## siderite (ferrous carbonate), on the r2SCAN+rVV10 structure
HSE results
remark: on the structure from r²SCAN+rVV10, of the electrons alone, at long wavelengths
n: 1.80
linear birefringence: 0.228
observed: refractive index = 1.79 (siderite, at 589 nm, mean of principal indices), size of the birefringence = 0.24 (siderite, at 589 nm)

## BaZnP2O7 (barium zinc pyrophosphate) (P-1)
PBE+D3 results
remark: of the electrons alone, at long wavelengths
n: 1.74
linear birefringence: 0.0533

## 1T-zirconium(IV) sulfide
HSE06+D3 results
remark: of the electrons alone, at long wavelengths
n: 2.83
linear birefringence: 0.666
observed: refractive index = 1.74 (along c)

## calcite calcium carbonate (R-3c)
r²SCAN0 results
remark: of the electrons alone, at long wavelengths
n: 1.57
linear birefringence: 0.150
observed: refractive index = 1.59 (293 K, average value), size of the birefringence = 0.17 (calcite, single crystal, visible light)

## CaTe2O5 (P21/c)
HSEsol results
remark: of the electrons alone, at long wavelengths
n: 1.85
linear birefringence: 0.150

## rock-salt AgBr (Fm-3m)
r²SCANh results
remark: of the electrons alone, at long wavelengths
n: 2.20
linear birefringence: 0.000
observed: refractive index = 2.313 (at 496 nm, 299 K)

## Y3Al5O12 garnet
r²SCAN0 results
remark: of the electrons alone, at long wavelengths
n: 1.78
linear birefringence: 0.000
observed: refractive index = 1.82 (garnet, at 800 nm, 300 K)

## MgNb2O6 (Pbcn)
DFT-LDA results
remark: of the electrons alone, at long wavelengths
n: 2.23
linear birefringence: 0.223

## BIBO (BiBO)
RPBE results
remark: it relaxed far from the starting structure; of the electrons alone, at long wavelengths
n: 1.80
linear birefringence: 0.182
observed: refractive index = 1.7806 (at 589 nm, least principal value)

## B1 lead(II) selenide, on the r2SCAN+rVV10 structure
r²SCAN+rVV10 with independent particles and r²SCAN+rVV10's gap results
remark: at long wavelengths
n: 4.21
linear birefringence: 0.000
observed: refractive index = 4.49 (at 25000 nm)

## wolframite-type magnesium tungsten oxide
revPBE results
remark: of the electrons alone, at long wavelengths
n: 2.07
linear birefringence: 0.227
observed: refractive index = 2.2027 (at 633 nm, greatest principal value, prism coupler)

## NaCl-type barium monoxide
RPBE results
remark: of the electrons alone, at long wavelengths
n: 2.03
linear birefringence: 0.000
observed: refractive index = 1.98 (rock-salt, at 589 nm)

## Ba3NiSb2O9 (P63mc), on the r2SCAN+rVV10 structure
PBEsol+U results
remark: on the structure from r²SCAN+rVV10, of the electrons alone, at long wavelengths
n: 2.18
linear birefringence: 0.0514

## BaTi5O11 (P21/c)
r²SCAN0 results
remark: of the electrons alone, at long wavelengths
n: 2.15
linear birefringence: 0.0652

## cubic nickel(II) oxide, on the r2SCAN+U structure
r²SCAN+U with independent particles and r²SCAN+U's gap, at 589 nm results
n: 2.43
linear birefringence: 0.000130
observed: refractive index = 2.27 (bunsenite, rock-salt, at 671 nm), size of the birefringence = 0.003 (at 590 nm, thin layer, single antiferromagnetic domain below Néel temperature, optic axis [111], approximate)

## Ca3ZrSi2O9 (P21/c)
RPBE results
remark: of the electrons alone, at long wavelengths
n: 1.80
linear birefringence: 0.0347
observed: refractive index = 1.67 (baghdadite, at 589 nm, greatest principal value)

## rutile manganese difluoride
PBE+D3 results
remark: D3 may have made this false; of the electrons alone, at long wavelengths
n: 1.70
linear birefringence: 0.00759
observed: refractive index = 1.476 (rutile, single crystal), size of the birefringence = 0.029 (at 632 nm)

## yttrium gallium garnet (Y3Ga5O12)
r²SCAN+D3 results
remark: of the electrons alone, at long wavelengths
n: 1.96
linear birefringence: 0.000
observed: refractive index = 1.93 (single crystal, at 633 nm)

## B3 aluminum antimonide
GGA-PBEsol results
remark: of the electrons alone, at long wavelengths
n: 3.44
linear birefringence: 0.000
observed: refractive index = 3.2 (cubic, at 5000 nm)

## Ba3Sr2Ti5O15 (C2/m)
PBE+D3 results
remark: of the electrons alone, at long wavelengths
n: 2.55
linear birefringence: 0.00274
observed: Ba0.6Sr0.4TiO3 (alloy, Pm-3m): refractive index = 2.2 (film, at 790 nm)

## NaI (Fm-3m)
revPBE+D3 results
remark: of the electrons alone, at long wavelengths
n: 1.85
linear birefringence: 0.000
observed: refractive index = 1.7745 (at 589 nm, 298 K)

## Sr2YNbO6 (P21/c)
PBE0 results
remark: of the electrons alone, at long wavelengths
n: 1.99
linear birefringence: 0.00916

## BeAl2O4 (Pnma), on the r2SCAN structure
r²SCAN with independent particles and HSE06's gap, at long wavelengths results
n: 1.69
linear birefringence: 0.00670
observed: refractive index = 1.748 (chrysoberyl, natural mineral), size of the birefringence = 0.009 (chrysoberyl, single crystal, at 589 nm)

## scheelite-type SrMoO4 (I41/a)
PBE+D3 results
remark: of the electrons alone, at long wavelengths
n: 1.91
linear birefringence: 0.00367
observed: refractive index = 1.91 (at 589 nm)